Simulation summary

IrCo3 (Imm2) by HSE12s → electronic density of states near the Fermi level (within about 0.4 eV) 0.355 states/eV per atom, spin polarisation of the electronic states near the Fermi level -33.46 %, maximum site-projected spin moment 2.335 μB
Ga2AlInPAs3 (Pmm2), 2 + 2 superlattice by r²SCAN → hole effective mass m_h* harmonically averaged over directions 0.201 m_e
KNaPo (No. 129) by HSE06 → average volume per atom 37.7 Å³/atom
B35 FeGe by r²SCAN (remark: doubtful) → formation energy -0.01 eV/atom
wolframite-type MgMoO4 (P2/c) by SCAN+rVV10 (remark: doubtful) → hole effective mass m_h* harmonically averaged over directions 2.932 m_e
VSe2 (No. 164) by PBEsol+DMFT (remark: not the ground state) → long-time d-shell moment in the paramagnet (maximum over sites) 0.531 μB, largest unscreened (instantaneous) d-shell local moment 1.914 μB, mass enhancement factor 1.525
V4MnCrAl2 (No. 47), 2 + 2 superlattice by PET-OMat-S (machine-learned potential) → average volume per atom 13.1 Å³/atom
delafossite AgAlO2 (R-3m) by LDA → theoretical energy gap 1.48 eV; vs measured: optical gap 3.6 eV (powder, diffuse reflectance)
Zr6Ga2CN (No. 12), 1 + 1 superlattice by SevenNet-0 (machine-learned potential) → elastic-constant Debye temperature T_D 301.8 K
Ba2AgIrS4 (No. 38), 2 + 2 superlattice by HSE06 → average volume per atom 25.9 Å³/atom
BaSrCu2Si4 (C2/m), 2 + 2 superlattice by r²SCAN+D4 → average volume per atom 20.0 Å³/atom
Ca2LuGeN (No. 123) by BLYP → average volume per atom 21.7 Å³/atom